Simulation summary

## TaMo2N3 in R32
HSE06 results
cell volume per atom: 10.1 Å³ per atom

## La5LuIn2N2 in I4/mmm
HSE06 results
cell volume per atom: 26.0 Å³ per atom

## γ-Ge3N4 in Fd-3m, -1% uniaxial strain along [001]
PET-OMAD-S (machine-learned potential) results
cell volume per atom: 9.9 Å³ per atom

## L12 MnNi3 in Pm-3m
HSE06 results
cell volume per atom: 11.6 Å³ per atom
measured: volume 11.60 Å³/atom (diffraction)

## CuAu-type copper gallium selenide
B3PW91 results
cell volume per atom: 22.3 Å³ per atom
measured: CuGaSe2 (I-42d): volume 21.76 Å³/atom (293 K, diffraction)

## tetragonal MgPt2In intermetallic in I4/mmm
HSE06 results
cell volume per atom: 16.5 Å³ per atom

## orthorhombic ordered Mg0.5Hg0.5O in Pmmn
r2SCAN results
cell volume per atom: 12.4 Å³ per atom

## triclinic lanthanum nickel oxide LaNiO4 in P-1
PBEsol results
cell volume per atom: 12.8 Å³ per atom

## tetragonal potassium indium chloride KInCl4 in I-4
r2SCAN results
remark: doubtful
cell volume per atom: 32.5 Å³ per atom

## cubic Li2O (lithia) in Fm-3m
optB88-vdW results
cell volume per atom: 8.2 Å³ per atom
measured: volume 8.23 Å³/atom (diffraction)

## rhombohedral S2Sb2SnTe2 in R3m, uniaxial strain ∥ [1-100]: +0.8%
r2SCAN+rVV10 results
cell volume per atom: 28.3 Å³ per atom

## rhombohedral SrPtAuZn intermetallic in R3m
r2SCAN results
cell volume per atom: 22.5 Å³ per atom

## Na2SrI4 in C2/m
PET-OMat-S+D3(BJ) (machine-learned potential) results
cell volume per atom: 38.5 Å³ per atom

## monoclinic PbSSeSn in P2/m
optB88-vdW results
cell volume per atom: 27.4 Å³ per atom

## orthorhombic Ir2Pt intermetallic in Immm
LDA results
cell volume per atom: 14.1 Å³ per atom

## Hf2SiGe in Pmn21
PBEsol results
cell volume per atom: 17.2 Å³ per atom